First-principles data

Calculations on Al₃O₄Cl (R3̄) with r²SCAN+rVV10 yield a shear modulus of elasticity of 17 GPa and a Young's modulus E of 44 GPa.

Calculations on Mg₃SbAs (R3m) with r²SCAN+rVV10 yield a ρ of 3.40 g/cm³, a decomposition energy ΔE_d (compound minus competing phases) of 28 meV atom⁻¹ and a crystal binding energy relative to isolated atoms of 2.87 eV per atom.

Calculations on RbLaTa₂O₇ (P4/mmm) with HSE06 hybrid DFT yield a total magnetic moment per atom of 0.00 μB/atom.

Calculations on CoIn₂ (Fddd) (NSP calculation) with DFT (PBE) yield a ρ of 8.57 g/cm³, a crystal binding energy relative to isolated atoms of 3.18 eV per atom and a DOS(E_F) of 0.84 per eV per atom. When CoIn2 (CuMg2 type, Fddd) is measured, the density is 8.68 g/cm³.

With r²SCAN+D3, we obtain for (H2O2)(Cl2)2 (P21) a ρ of 2.06 g/cm³.

With r2SCAN meta-GGA, we obtain for Ba₃(ClO₄)₂Cl₄ (Imm2) a total magnetic moment per atom of 0.00 μB/atom.

Calculations on CsCrCl₃ (Cmcm) with r²SCAN+U yield a largest atomic magnetic moment of 3.44 μB, a magnetization of 0.00 T and a FM stabilisation energy against the most favourable competing order of -49 meV per magnetic atom. In experiments on CsCrCl3 (phase not stated), the ordered moment is 3.2 μB (for Cr, neutron diffraction).

With r²SCAN+rVV10, we obtain for LaGdO₃ (P3m1) an enthalpy of formation of -3.73 eV per atom.

Calculations on NaV₇O₈ (Fmm2) with r2SCAN meta-GGA yield a cell volume per atom of 9.9 Å³/atom.

With r²SCAN+rVV10, we obtain for BaGdTh₂As₄ (Imma) a shear modulus of elasticity of 46 GPa and a Young's modulus E of 116 GPa.

With r2SCAN meta-GGA, we obtain for cubic quadruple perovskite LaMn₇O₁₂ a largest atomic magnetic moment of 3.41 μB, a magnetization of 1.57 T, an absolute DOS spin polarization at E_F of 100 % and a FM stabilisation energy against the most favourable competing order of 6 meV per magnetic atom. In experiments on LaMn7O12 (C2/m), the ordered moment is 3.86 μB (for Mn, the largest, on the A-site manganese, at 1.5 K, by neutron diffraction, on a powder) and the net moment is 0.2 μB/atom (a remanent moment, at a low temperature, by magnetisation measurements, on a polycrystal).

Calculations on KTi₂VO₆ (Cmcm) with r²SCAN+rVV10 yield a cell volume per atom of 13.1 Å³/atom.

With r2SCAN meta-GGA, we obtain for LiCoAlH₅ (P4/nmm) a B of 69 GPa, a shear modulus of elasticity of 37 GPa and a Young's modulus E of 94 GPa.

With r²SCAN+rVV10, we obtain for K3OsN3 (Cmcm) a total magnetic moment per atom of 0.00 μB/atom.

Calculations on Lu5Os3Ir8B2 (Amm2) with r2SCAN meta-GGA yield an enthalpy of formation of -0.73 eV per atom.

With r2SCAN meta-GGA, we obtain for Co₂Al₂Si (P4̄c2) a ρ of 5.36 g/cm³, a decomposition energy ΔE_d (compound minus competing phases) of 177 meV atom⁻¹, a crystal binding energy relative to isolated atoms of 4.56 eV per atom and a DOS(E_F) of 0.27 per eV per atom.

Calculations on TlPbF₃ (Pna2₁) with r²SCAN+rVV10 yield a ρ of 8.12 g/cm³ and a crystal binding energy relative to isolated atoms of 3.88 eV per atom.

With RPBE, we obtain for Ra₂GdBiO₆ (Fm3̄m) (compare: elements) a RPBE equilibrium volume of 17.62 Å³/atom, an energy of formation E_f at the RPBE level of -2.151 eV per atom and a maximum atomic moment m_max at the RPBE level of 6.78 μB.

With a test of r²SCAN+U's magnetic order (no splitting calculated), we obtain for BiCrO₃ (C2/c) a HSE06-calculated average altermagnetic (AM) splitting of opposite-spin bands of 0.000 eV.

With r²SCAN+rVV10, we obtain for V₂O₂(OH)₃ (Cm) a total magnetic moment per atom of 0.00 μB/atom.

Calculations on CsPb₂I₅ (I4/mcm) with DFT (PBE) yield an enthalpy of formation of -0.87 eV per atom.

Calculations on Cs₂PbF₆ (P6₃mc) with r²SCAN+rVV10 yield a cell volume per atom of 19.9 Å³/atom.

Calculations on ZrTaN₃ (Pnma) (start: r²SCAN) with GW (G0W0 from r²SCAN) yield a calculated band gap E_g of 1.93 eV.

With r²SCAN+rVV10, we obtain for MnCr2S4 (C2/m) a calculated band gap E_g of 0.90 eV.